Cs3Zr7BCl20 in R-3c; r²SCAN+rVV10; average volume per atom: 25.9 Å3/atom; vs observed: volume = 26.29 Å³/atom (diffraction)
Sc4SiS2 in Cmcm; r2SCAN; G-modulus: 52.0 GPa; elastic modulus: 132 GPa; Poisson's ratio: 0.27; crystal density: 3.35 g cm⁻³; bulk modulus: 95.1 GPa; elastic anisotropy (universal index): 0.44